sphalerite-type CdTe, ε$_{biax}$ = +2% in the (111) plane
functional: r²SCAN
E$_{strain}$: 5.745 meV per atom
⟨σ$_{∥}$⟩ (tension positive): 1.387 GPa

ordered CuSn$_{0.5}$Si$_{0.5}$O$_{2}$ (P-3m1, No. 164)
functional: PBE
DOS near E$_{F}$ (about ±0.2 eV): 0.307 states/eV per atom

NaInO$_{2}$ (R-3m, No. 166), (0001) plane strained biaxially by +2.4%, remaining dimensions unchanged
functional: SevenNet-0 (machine-learned potential)
E$_{strain}$: 12.56 meV per atom
⟨σ$_{∥}$⟩ (tension positive): 6.136 GPa

Pt$_{3}$NiAl$_{4}$ (R3, No. 146), +1.5% [11-20] uniaxial strain
functional: PBE
E$_{strain}$: 1.854 meV per atom
applied uniaxial stress (σ > 0 for tension): 2.811 GPa

sudburyite (PdSb) (P6$_{3}$/mmc, No. 194), initial space group P63/mmc
functional: PBEsol
atomic volume: 20.1 Å^3/atom
measured: volume 20.10 Å³/atom (diffraction)

HfSn$_{3}$S$_{8}$ (Cmmm, No. 65), at 1.5 GPa
functional: PBEsol
atomic volume: 21.8 Å^3/atom

zincite (ZnO), uniaxial ε_[11-20] = +1%, ε$_{⊥}$ = 0
functional: PBE0@PBE
calculated smallest valence-to-conduction band gap at the same k-point: 3.257 eV
measured: unstrained ZnO (P63mc): band gap 3.2 eV (300 K)

Co2GeSi (Pmc21), on the lattice of Pd2GeSi
functional: PBE
remark: doubtful
DOS near E$_{F}$ (about ±0.2 eV): 0.874 states/eV per atom

Ca$_{2}$Sc$_{2}$CAs$_{2}$ (P-6m2, No. 187), uniaxial ε_[0001] = +3.6%, ε$_{⊥}$ = 0
functional: PET-MAD-S 1.6 (machine-learned potential)
E$_{strain}$: 11.07 meV per atom
applied uniaxial stress (σ > 0 for tension): 3.934 GPa

ScMnC$_{2}$ (R-3m, No. 166)
functional: PBEsol
magnetic moment: 0.45 Bohr magnetons per atom

Ge$_{3}$S$_{2}$Te$_{3}$Se, ultrathin sheet
functional: rSCAN
DOS near E$_{F}$ (about ±0.2 eV): 0.462 states/eV per atom

ordered W$_{0.5}$Mo$_{0.5}$S$_{1.5}$Se$_{0.5}$ (R3m, No. 160), ε$_{biax}$ = +1.5% in the (0001) plane
functional: rev-vdW-DF2
strain perpendicular to the (0001) plane: -0.910 %

AlBiO$_{4}$ (P3$_{2}$21, No. 154)
functional: PBE0@PBE
calculated smallest valence-to-conduction band gap at the same k-point: 3.617 eV

Mg$_{2}$CdZn$_{3}$O$_{6}$ (Cm, No. 8), -2.25% [001] uniaxial strain
functional: r²SCAN+D3(BJ)
remark: doubtful
orientationally averaged effective hole mass (harmonic average): 0.915 m_0

ordered Mg$_{0.75}$Cd$_{0.25}$S (Pm-3m, No. 221)
functional: PET-OMat-S (machine-learned potential)
atomic volume: 18.7 Å^3/atom

ordered IrGe$_{0.4}$Si$_{0.6}$ (P4/mmm, No. 123)
functional: PBE
remark: doubtful
DOS near E$_{F}$ (about ±0.2 eV): 0.458 states/eV per atom